Calculated properties

formula	symmetry	method	result	expt.
As1 Au3 Ca4	I4/mmm	DFT (r2SCAN)	ω_p 4.36 eV; RMS Fermi velocity 6.16 ×10⁵ m/s; electrical resistivity times electron MFP 17.6 ×10⁻¹⁶ Ω m²; smallest intraband plasma frequency 4.30 eV; maximum Drude plasma frequency 4.47 eV; product of bulk resistivity and mean free path (ρ_0λ) along the optimal axis 15.9 ×10⁻¹⁶ Ω m²	-
Ni(NO₃)₂·6H₂O	P-1	r2SCAN+U+rVV10	atomic volume 8.2 Å³ per atom	volume 8.61 Å³/atom (100 K, diffraction)
C4H10ClN	Pnma	r2SCAN+rVV10	nearest-neighbour H–N distance 1.05 Å; nearest-neighbour C–H distance 1.09 Å; nearest-neighbour H–Cl distance 2.03 Å	-
S6 V3 W1	P6₃22	hybrid DFT (HSE06)	calculated lowest direct bandgap 0.65 eV	-
Cd2 F8 Na1 Sr1	Pmmm	DFT (r2SCAN)	average QTAIM atomic volume of Na 8.0 Å^3; average QTAIM atomic volume of Sr 15.7 Å^3; average QTAIM atomic volume of Cd 13.6 Å^3; average QTAIM atomic volume of F 14.1 Å^3	-
C₆H₁₈Cl₂CoN₁₈O₄	P1	r2SCAN+rVV10 shifted to the HSE06 gap	principal refractive index at 589 nm approximately along b* 1.65; n (λ = 589 nm, E at 6° to c) 1.67; refractive index at 589 nm for light polarized almost perpendicular to the bc plane 1.71	-
As1 Se1 Zr1	Immm	DFT (r2SCAN)	shortest As–As distance 2.49 Å; nearest-neighbour Zr–Se distance 2.74 Å	-
Cd1 Cl8 Sn1 Sr2	P2/m	r2SCAN+rVV10	strontium electric field gradient (V_zz) 1.82 ×10²¹ V/m²; (V_xx − V_yy)/V_zz at the Sr site 0.47; absolute value of the nuclear quadrupole coupling constant of strontium 13.4 MHz; frequency of the uppermost Sr NQR line 2.20 MHz; cadmium electric field gradient (V_zz) 2.66 ×10²¹ V/m²; (V_xx − V_yy)/V_zz at the Cd site 0.26	-
ZrV5Mo6	Immm	DFT (r2SCAN)	reflectivity for light of wavelength 450 nm 56 %; reflectivity for light of wavelength 550 nm 61 %; reflectivity for light of wavelength 633 nm 61 %; reflectivity for light of wavelength 650 nm 61 %	-
Al6 Cu1 Mn5	Cmmm	DFT (r2SCAN)	nearest-neighbour Cu–Al distance 2.63 Å; nearest-neighbour Mn–Al distance 2.63 Å	-
Br6 Cl2 Co1 Na6	R-3m	r2SCAN+U+rVV10	effective mass of holes in the a–b plane 2.6 mₑ; effective mass of holes in the c direction 2.5 mₑ	-
ZrSnS3	Pnma	r2SCAN+rVV10	stiffness coefficient c44 16.6 GPa; stiffness coefficient c55 20.4 GPa; stiffness coefficient c66 30.6 GPa	-